Simulation summary

We ran HSE06 on Pb substituting for Al (5-fold site) in andalusite (Al₂SiO₅) (on 1 of 8 sublattice sites) and found that its cell length a is 8.238 Å, its b lattice parameter is 8.121 Å, its cell length c is 5.614 Å, its average distance from the impurity site to the 5 nearest atoms is 2.181 Å and its ΔV_atom/V_atom is 9.735 %.

When In2Al3Sb5 (Imm2) is calculated with HSE06, the cell length a is 4.466 Å, the b lattice parameter is 22.34 Å, the cell length c is 6.308 Å, the theoretical density is 4.850 g/cm³, the mean nearest-neighbour distance is 2.697 Å and the minimum interatomic distance is 2.663 Å.

When Bi substituting for Se (next to 1 Mo and 2 W) in W₂TiMoSe₈ (Pmm2) (on 1 of 16 sublattice sites) is calculated with r2SCAN+rVV10, the cell length a is 3.326 Å, the b lattice parameter is 13.16 Å, the cell length c is 5.839 Å, the average distance from the impurity site to the 3 nearest atoms is 2.889 Å and the ΔV_atom/V_atom is 1.645 %.

We ran r²SCAN on Ta substituting for Cu in CuCNS (P63mc) (1 in 8) and found that its cell length a is 3.764 Å, its cell length c is 11.09 Å, its average distance from the dopant site to its nearest neighbor is 2.016 Å and its ΔV_atom/V_atom is 0.263 %.

We ran r²SCAN on Sn substituting for In (site 1 of 3) in In₅GaSb₆ (Pmm2) (on 1 of 20 sublattice sites) and found that its cell length a is 4.586 Å, its b lattice parameter is 13.84 Å, its cell length c is 6.492 Å, its average distance from the impurity site to the 4 nearest atoms is 2.864 Å and its ΔV_atom/V_atom is 0.602 %.

When Sc₅Pd₄Si₆ (Immm) is calculated with r²SCAN, the cell length a is 3.982 Å, the b lattice parameter is 9.467 Å and the cell length c is 13.21 Å. Experimentally, it has a = 3.977, b = 9.46, c = 13.159 Å (293 K, diffraction, on the paper's own axes).

When Ga substituting for Al in Ce3AlC (R-3m) (1 in 7) is calculated with PBEsol, the cell length a is 6.864 Å, the cell length c is 8.404 Å, the average distance from the impurity site to the 12 nearest atoms is 3.417 Å and the ΔV_atom/V_atom is -0.204 %.

When FeCo₂₃Ni₆Cu₆ (P31m) is calculated with r²SCAN, the cell length a is 4.290 Å and the cell length c is 24.40 Å.